Calculated properties

cubic Ba2BiTaO6 [Fm-3m] by LDA → calculated minimum direct energy gap 2.483 eV [experiment: Ba2BiTaO6 (R-3): band gap 3.2 eV (film, 40 nm, optical absorption)]
omeiite (OsAs2), biaxially strained by +1.5% in the (010) plane by PBEsol → electron effective mass 0.30 m₀
SbNbTe4, sheet, +2% uniaxial strain in its plane, at right angles to a shortest lattice vector by LDA → work function 4.7 eV
Ta2CrC3 [Immm] by PBEsol → formation energy per atom -0.4 eV per atom